DFT-r2SCAN predicts that Ca$_{2}$GaNbO$_{6}$ (I4/m) has a min. optical phonon freq. at Γ (imag. as negative) of -127.1 1/cm.

RS-DDH predicts that Hf2TiS5Se (Cm) (+4.5% uniaxial strain along [100]) has a theoretical minimum direct band gap of 1.141 eV.

DFT-PBEsol gives Cd$_{3}$Ge$_{3}$S$_{2}$Se$_{2}$Te$_{2}$ (Cm) a cell volume per atom of 22.6 A^3/atom.

r2SCAN+D3(BJ) gives ScSbSe$_{3}$ (P2$_{1}$/m) (uniaxial strain ∥ [100]: -2%) a min. optical phonon freq. at Γ (imag. as negative) of 52.03 1/cm.

r2SCAN+SOC predicts that LaTaO$_{4}$ (Cmc2$_{1}$) has a cell volume per atom of 13.7 A^3/atom. Experimentally, LaTaO4 (Cmc21) has a volume of 13.72 Å³/atom (diffraction).

rev-vdW-DF2 gives LaNiPdAs2 (I-4m2) a cell volume per atom of 18.9 A^3/atom.

PET-MAD-S 1.6 (machine-learned potential) predicts that Mg2Sc2Rh3 (R-3m) has a ΔE$_{f}$ of -0.70 eV per atom.

DFT-r2SCAN gives Mg$_{2}$ScCu (P4mm) a ρλ figure of merit for c-axis transport of 11.72 10⁻¹⁶ Ω m².

PET-OMat-S (machine-learned potential) predicts that CdZn3SeTeS2 (Pmm2) has a bulk modulus of 53 GPa.

DFT-PBEsol gives Ba$_{2}$SrPbS$_{4}$ (P2/m) a ΔE$_{f}$ of -1.77 eV per atom.

mBEEF gives Mg$_{3}$Cu$_{2}$ (P$\bar{3}$m1) a ΔE$_{f}$ of -0.07 eV per atom.

DFT-PBEsol gives Mg$_{2}$HgZn$_{2}$Se$_{5}$ (R3m) a cell volume per atom of 25.1 A^3/atom.

DFT-HSE06 predicts that Sc$_{3}$C$_{2}$ (P$\bar{3}$m1) has a min. optical phonon freq. at Γ (imag. as negative) of 133.3 1/cm.

DFT-r2SCAN predicts that TaMo (Cmmm) has a density of states within about 0.2 eV of the Fermi energy of 0.710 states/eV per atom, an average Fermi velocity of 6.727 10⁵ m/s, an arithmetic mean of the Voigt and Reuss shear moduli of 79.30 GPa, an E$_{VRH}$ of 214.0 GPa, a Poisson's ratio (Voigt–Reuss–Hill average) of 0.349 and a polycrystalline longitudinal sound velocity of 4.993 km/s.

DFT-PBEsol gives Ta$_{7}$Mo (Cmmm) a density of states within about 0.2 eV of the Fermi energy of 1.158 states/eV per atom.

SevenNet-l3i5 (machine-learned potential) gives GdCuMnGe$_{2}$ (I$\bar{4}$m2) (-2.4% isotropic strain within the (100) plane) (remark: without LO-TO splitting) an ω$_{max}$(Γ) of 230 1/cm.